Calculated properties

NbHfMgC (No. 10), (1+1) SL / optB86b-vdW / calculated bandgap energy: 0.00 eV
PbInTi4 (No. 38), (1+1) SL / LAK (remark: doubtful: it includes the strain energy of another functional's geometry) / formation enthalpy: -0.01 eV atom⁻¹
Cr2MoTaC2 (No. 6) / r2SCAN+rVV10 / average volume per atom: 11.4 Å³ per atom
beta-CuRbC2 / SOGGA11-X / calculated bandgap energy: 4.91 eV
VPdAu (Pmmn), 2 + 2 superlattice / DFT-LDA / density of states N(E) averaged over approximately EF ± 0.4 eV: 0.856 states/eV per atom
Zr2InAl (Cmmm) / r2SCAN meta-GGA / unit-cell edge length a: 6.158 Å / lattice constant b: 8.666 Å / lattice parameter c: 3.097 Å / mass per unit volume: 6.515 g/cm³ / average nearest-neighbor distance: 3.076 Å / average distance d_avg from Al to the 12 nearest atoms: 3.080 Å
Ti4Cd2SiC (No. 10), (1+1) SL / PET-OMAD-S (machine-learned potential) / bulk modulus B0: 84 GPa
Rh2La2B2CN (No. 99), (1+1) SL / PET-OMAD-S (machine-learned potential) / arithmetic mean of the Voigt and Reuss shear moduli: 31.61 GPa / E_VRH: 88.81 GPa / highest Gamma-point phonon wavenumber of the calculated cell: 1022 cm⁻¹ / Poisson's ratio (Voigt–Reuss–Hill average): 0.405
SiS2, ultrathin sheet / PET-OMat-S+D3(BJ) (machine-learned potential) / formation enthalpy: -0.66 eV atom⁻¹
WTaHf2Si2 (No. 31), (2+2) SL / AM05 / optical reflectance for 589 nm light: 54.36 % / RI at 589 nm: 3.745 / extinction coefficient at 589 nm: 3.210 / RI at 193 nm: 2.011 / extinction coefficient at 193 nm: 2.175
PtPdSe4 (No. 29), (2+2) SL / GGA-PBEsol / formation enthalpy: -0.27 eV atom⁻¹
Ba3STe2 (No. 164) / GGA-PBEsol / electron band mass: 0.36 mₑ
AlFe3 (No. 223) / DFT-LDA / magnetic moment per atom: 1.42 Bohr magnetons per atom; vs lab value: AlFe3 (Fm-3m): saturation moment per atom = 1.3 μB
Cu2Co8WTa (No. 115), (1+1) SL / GGA-PBEsol / optical reflectance for 589 nm light: 60.97 % / RI at 589 nm: 3.498 / RI at 193 nm: 1.116
ordered Ta0.5Nb0.5Mo3 (No. 123), (1+1) SL / optB86b-vdW / density of states N(E) averaged over approximately EF ± 0.4 eV: 0.530 states/eV per atom
BaHI (No. 129) / PET-MAD-S 1.6 (machine-learned potential) / average volume per atom: 29.0 Å³ per atom; vs lab value: volume = 28.73 Å³/atom (diffraction)